Simulation summary

LiAg₃Ir₂O₆ (C2/m) | DFT (PBE) | formation enthalpy: -0.7 eV/atom
Mo₄As₂Se₁₁ (P3) | HSE06 hybrid DFT | theoretical E_g: 1.7 eV
Li₄SiO₄ (Cm) | r2SCAN meta-GGA | net magnetization: 0.0 μB per atom
W₃Re₂B₂ (C2/c), without spin polarization | r2SCAN meta-GGA | density ρ: 17.76 g/cm3 | atomization energy per atom: 7.51 eV/atom | DOS at the Fermi level: 0.42 per eV per atom
ThSbTe (P4/nmm) | r2SCAN meta-GGA | bulk modulus K: 72 GPa
Mn₄AsBr₅ (I4₁/a) | r2SCAN+U+rVV10 | volume: 29 Å3/atom
BiCrO₃ (Pna2₁) | r2SCAN+U | maximum on-site magnetic moment: 2.41 μ_B | J_s: 0.00 T | energy gain of the FM state over the most stable alternative spin configuration: -25 meV per magnetic atom; vs measured: BiCrO3 (C2/c): saturation moment per atom = 0.01 μB (in a saturating field, approximate weak net moment of antiferromagnet, below 120 K); BiCrO3 (C2/c): ordered moment = 2.55 μB (for Cr, by neutron diffraction)
Li₂C₂O₄ (P2₁/c) | HSE06 hybrid DFT | theoretical smallest direct gap: 5.25 eV
defect pyrochlore RbFe₂F₆ | HSE06 hybrid DFT (remark: from a coarse k-mesh) | HSE06 mean altermagnetic band splitting: 0.001 eV
Ca₂Al₃As₃S₂ (Pmn2₁) | r2SCAN meta-GGA | theoretical E_g: 1.8 eV
silver subfluoride (Ag₂F) | HSE06 hybrid DFT | theoretical E_g: 0.0 eV; vs measured: band gap = 0 eV (hexagonal, a metal, no gap)
NaFeMo2O8 (C2/m) | r2SCAN+U | density ρ: 3.80 g/cm3 | decomposition energy ΔE_d (compound minus competing phases): 3 meV per atom